First-principles data

Heusler Ni2MnSn (space group Fm-3m), transition: Curie / r²SCAN linear response / mean-field Curie temperature by linear response: 540 K / Curie-Weiss temperature by linear response: 540 K / magnon bandwidth by linear response: 92 meV [expt.: Curie-Weiss temperature = 356 K (for Mn)]
La2NiCoO6 (space group P21/c), transition: Curie / r²SCAN+U linear response / mean-field Curie temperature by linear response: 606 K / Curie-Weiss temperature by linear response: 593 K / magnon bandwidth by linear response: 454 meV / spin-wave stiffness by linear response: 421 meV Å²